At the GGA-PBEsol level, MnNiP in P-62m shows a volume of 11 Å³ per atom.

According to GFN1-xTB (tight binding), Ge<sub>7</sub>Si<sub>3</sub> in R3m (+3% uniaxial deformation along [0001]) has a volume of 24 Å³ per atom.

According to SevenNet-0 (machine-learned potential), cristobalite-type BO<sub>4</sub>P in I-4 has a volume of 11 Å³ per atom. In experiments on BO4P (I-4), the volume is 10.38 Å³/atom (diffraction).

At the GGA-PBEsol level, MoTiN2 in R-3m shows a volume of 10 Å³ per atom.

According to GFN1-xTB (tight binding), Al<sub>5</sub>GaP<sub>6</sub> in P3m1 has a volume of 22 Å³ per atom.

According to r2SCAN+D3(BJ), Ga3AlN4 in P-43m (-1% biaxial strain in the (001) plane) has a volume of 11 Å³ per atom.

At the LDA level, As<sub>2</sub>BIn<sub>2</sub>N in P3m1 (external pressure of 4.5 GPa) shows a volume of 18 Å³ per atom.

According to LDA, ClSbSn in P3m1 (external pressure of 6 GPa) has a volume of 25 Å³ per atom.

At the MACE-MPA-0 (machine-learned potential) level, N<sub>3</sub>Sc<sub>2</sub>Y in P-3m1 ((0001) plane strained biaxially by -1.5%) shows a volume of 12 Å³ per atom.

According to r²SCAN, Hf2MoN3 in Immm (at 12 GPa) has a volume of 11 Å³ per atom.

At the GGA-PBEsol level, HgRu<sub>2</sub>Si in P4/mmm (+2.4% uniaxial deformation along [110]) shows a volume of 15 Å³ per atom.

At the GGA-PBE level, marcasite-type NiSb<sub>2</sub> ((010) plane strained biaxially by -0.5%) shows a volume of 21 Å³ per atom. In the lab, unstrained NiSb2 (Pnnm) shows a volume of 20.95 Å³/atom (diffraction).

At the GGA-PBE level, MgS<sub>4</sub>Zn<sub>3</sub> in P3m1 ((0001) plane strained biaxially by -1.5%) shows a volume of 21 Å³ per atom.

According to GGA-PBEsol, Co<sub>2</sub>LiTl in P6<sub>3</sub>/mmc has a volume of 14 Å³ per atom.

At the GGA-PBEsol level, CdMg<sub>2</sub>O<sub>4</sub>Zn in P-4m2 (+1% uniaxial deformation along [110]) shows a volume of 13 Å³ per atom.

At the GGA-PBEsol level, BrCsI<sub>2</sub>Pb in P4/mmm (external pressure of 1 GPa) shows a volume of 44 Å³ per atom. In the lab, BrCsI2Pb (P21/m) at ambient pressure shows a volume of 48.16 Å³/atom (295 K, diffraction).

At the PET-OMAD-S (machine-learned potential) level, NbMoRu2 in P4/mmm (+0.75% biaxial strain in the (100) plane) shows a volume of 15 Å³ per atom.

According to LDA, HfO2 in Pca21 (-0.75% biaxial strain in the (001) plane) has a volume of 11 Å³ per atom. When unstrained HfO2 (P21/c) is measured, the volume is 11.53 Å³/atom (diffraction).

At the PBEsol+D3 level, Al<sub>6</sub>As<sub>3</sub>PSb<sub>2</sub> in Pmm2 shows a volume of 24 Å³ per atom.

At the PBE+D3(BJ) level, BiSb<sub>3</sub>SeTe<sub>5</sub> in R3m ((0001) plane strained biaxially by -1%) shows a volume of 31 Å³ per atom.

According to rVV10, Cd<sub>3</sub>MgO<sub>6</sub>Sn<sub>2</sub> in P4mm (external pressure of 3 GPa) has a volume of 15 Å³ per atom.

According to MACE-MPA-0 (machine-learned potential), CaAg4As2 in R-3m has a volume of 20 Å³ per atom.

According to MEAM (force field), L12 Cu<sub>3</sub>Pd ((001) plane strained biaxially by +1%) has a volume of 12 Å³ per atom. Experiment gives unstrained Cu3Pd (Pm-3m) a volume of 12.56 Å³/atom (diffraction).

According to MACE-MPA-0 (machine-learned potential), InAl5 in P2/m has a volume of 18 Å³ per atom.

According to r²SCAN, MgSnSiO5 in Amm2 (+2.4% uniaxial strain along [001]) has a volume of 11 Å³ per atom.

At the PET-MAD-S 1.6 (machine-learned potential) level, Br<sub>6</sub>K<sub>2</sub>Pb in P4/mnc shows a volume of 34 Å³ per atom.

At the GFN1-xTB (tight binding) level, Al<sub>2</sub>AsP in R3m ((0001) plane strained biaxially by +2.4%) shows a volume of 22 Å³ per atom.

At the r²SCAN level, C<sub>4</sub>NbW<sub>2</sub>Zr in Pmm2 (external pressure of 5 GPa) shows a volume of 11 Å³ per atom.

According to optB88-vdW, AgPt<sub>2</sub>Zn in Pmmm ((100) plane strained biaxially by -1%) has a volume of 16 Å³ per atom.

At the PBE+SOC level, CdHgSeTe in P3m1 shows a volume of 33 Å³ per atom.

According to GGA-PBE, NdCoSi4 in Cmmm has a volume of 18 Å³ per atom.

At the MACE-MPA-0 (machine-learned potential) level, Hf<sub>3</sub>O<sub>8</sub>Sn in I-42m shows a volume of 11 Å³ per atom.